LDA run on rhombohedral molybdenum disulphide, two-dimensional crystal, 1 monolayer finished: E_vac − E_VBM = 6.15 eV [experimental value: MoS2 (2H monolayer, P63/mmc): ionisation energy = 6.02 eV (monolayer, UPS)]
PBE run on ordered In0.5Al0.25Ga0.25P (010) (Cm, monoclinic), thickness t = 10.1 Å finished: E_vac − E_VBM = 5.37 eV
PBE run on TiO2 (titania), film, in (101) orientation,, t ≈ 10 Å, outermost O atoms replaced with Se finished: E_vac − E_VBM = 6.34 eV
r2SCAN run on rock-salt magnesia (110), thickness t = 6.0 Å finished: E_vac − E_VBM = 4.90 eV [experimental value: MgO (Fm-3m): ionisation energy = 6.7 eV (MIES)]
PBEsol run on Al2B3N5 (C2), (100) surface, 12.5 Å film finished: E_vac − E_VBM = 5.67 eV
revTPSS run on 3R-tungsten disulphide, two-dimensional crystal, 1 monolayer finished: E_vac − E_VBM = 5.75 eV [experimental value: WS2 (R3m): ionisation energy = 5.74 eV (film, 1 layer)]
PBEsol run on Mg3P2 (magnesium phosphide) (P-3m1, trigonal), (11-20) slab, thickness t = 12.4 Å finished: E_vac − E_VBM = 4.31 eV
revTPSS run on ScGaN2 (Pmmn), (010) surface, 6.7 Å film finished: E_vac − E_VBM = 4.15 eV
LDA run on t-zirconium dioxide (100), thickness t = 5.4 Å finished: E_vac − E_VBM = 5.13 eV
r²SCAN+D3(BJ) run on IrBr3 (iridium(III) bromide) (C2/m, monoclinic), two-dimensional crystal, 1 monolayer finished: E_vac − E_VBM = 6.05 eV
PW91 run on ordered NaTa0.5Nb0.5O3 (11-20) (R-3, rhombohedral), thickness t = 11.0 Å finished: E_vac − E_VBM = 6.56 eV
PBE0@PBE run on polar orthorhombic hafnia (100) (Pca21, orthorhombic), thickness t = 7.9 Å finished: E_vac − E_VBM = 8.71 eV
PBE+D3(BJ) run on ordered W0.5Mo0.5Se2 (Pmma, orthorhombic), two-dimensional crystal, 4-layer-thick film finished: E_vac − E_VBM = 4.89 eV
PBEsol run on CdZn2SSe2 (P3m1), (11-20) surface, 6.0 Å film finished: E_vac − E_VBM = 5.74 eV
HSE06 run on ordered Cd0.5Hg0.5Te (110) (Pmc21, orthorhombic), thickness t = 8.0 Å finished: E_vac − E_VBM = 5.57 eV
PBEsol run on BaPbH6 (11-20) (R-3m, rhombohedral), thickness t = 7.2 Å finished: E_vac − E_VBM = 4.69 eV
PBE+D3(BJ) run on ordered Ge0.5Si0.5O2 (001) (P21/c, monoclinic), thickness t = 4.7 Å finished: E_vac − E_VBM = 8.01 eV
PBE+D3(BJ) run on ordered Sn0.5Si0.5 (100) (Pmma, orthorhombic), 6.3 Å thick hydrogen-passivated film finished: E_vac − E_VBM = 4.71 eV
PBEsol run on ordered LiGaSe1.5S0.5 (010) (Cm, monoclinic), thickness t = 5.9 Å finished: E_vac − E_VBM = 5.80 eV
rev-vdW-DF2 run on beta-ruthenium tetraphosphide (010) (P-1, triclinic), thickness t = 13.2 Å finished: E_vac − E_VBM = 5.36 eV
r2SCAN run on ScInO3 (0001) (R-3, rhombohedral), thickness t = 4.8 Å finished: E_vac − E_VBM = 5.52 eV
r²SCAN+rVV10 run on r-boron nitride (R3m, rhombohedral), two-dimensional crystal, 2-layer-thick film (remark: doubtful) finished: E_vac − E_VBM = 5.97 eV
PBE+D4 run on hexagonal zinc sulphide (11-20), thickness t = 3.8 Å finished: E_vac − E_VBM = 6.26 eV [experimental value: ZnS (phase not stated): ionisation energy = 7.5 eV]
rev-vdW-DF2 run on H4CdZnO4 (P2/m), sheet, 1 layer finished: E_vac − E_VBM = 4.36 eV